Formula	Symmetry	System	Method	Bulk modulus B [GPa]	expt.
Ta2NbC3	P-3m1	-	PET-OMat-S (machine-learned potential)	304	-
ReW3	P4_2/mmc	-	r2SCAN	329	-
W2Ta	I4/mmm	-	r2SCAN	277	-
B1 barium selenide	-	at 3 gigapascals	PBEsol	53	BaSe (rock-salt, Fm-3m) at ambient pressure: bulk modulus = 36 GPa
TaZr2NbN4	P-6m2	-	r2SCAN	297	-
B2 cobalt aluminide	Pm-3m	-	PBEsol	196	bulk modulus = 162 GPa (CsCl type)
wurtzite gallium nitride	-	-	PBEsol	189	bulk modulus = 210 GPa (isotropic average of measured elastic constants)
Pb2MoWO8	I-4	-	PET-OMAD-S (machine-learned potential)	70	-
NbSiC2	P-4m2	-	SevenNet-0 (machine-learned potential)	161	-
rock-salt tin selenide	-	-	PBEsol	56	SnSe (GeS-type orthorhombic (Phase I), Pnma): bulk modulus = 39.8 GPa (powder, 300 K, EOS fit to synchrotron XRD P-V data)
TiSiC2	P-4m2	-	PET-OMat-S (machine-learned potential)	173	-
NaTiS2 (sodium titanium disulfide)	R-3m	-	PBEsol	68	-
ordered ScSe0.25S0.75	Pm-3m	-	PET-OMAD-S (machine-learned potential)	104	-
ordered Rb0.25K0.75Cl	Pm-3m	-	PET-OMAD-S (machine-learned potential)	18	Rb0.25K0.75Cl (alloy, rock salt, Fm-3m): bulk modulus = 17.32 GPa (300 K, adiabatic, from single-crystal constants, resonance)
YKTe2	R-3m	-	PBEsol	30	-
GeSi5	I-4m2	-	PBEsol	90	-
Co2RuNb	P4/mmm	-	PBEsol	272	-
rock-salt ScSb	Fm-3m	-	PET-OMAD-S (machine-learned potential)	68	bulk modulus = 58 GPa
ordered Ga0.25Al0.75N	P-4m2	-	PBEsol	198	-
AlHf3B8	P6/mmm	-	PBEsol	249	-
Mg2SrSb2	C2/m	-	PBEsol	41	-
cubic zirconium monoboride	-	-	PBEsol	170	-
ordered Hg0.5Zn0.5Te	P-4m2	-	PET-OMAD-S (machine-learned potential)	45	-
Ir2LaSi2	I4/mmm	-	PET-OMAD-S (machine-learned potential)	154	-
HfSiC2	P3m1	-	PBEsol	170	-
GeC (germanium carbide)	R-3m	-	PBEsol	163	-
NbRu2Al	Fm-3m	at 6 GPa	PET-OMAD-S (machine-learned potential)	256	-
WMoCGe	P3m1	-	PBEsol	275	-
GaBPSb	P3m1	-	PBEsol	92	-
NiB (nickel monoboride)	Pnma	-	PET-OMAD-S (machine-learned potential)	271	-
ordered Ga0.5Al0.5N	P4/mmm	[110] axis strained uniaxially by +1.5%	PBEsol	241	-
PtRhMo2	P4mm	-	PBEsol	283	-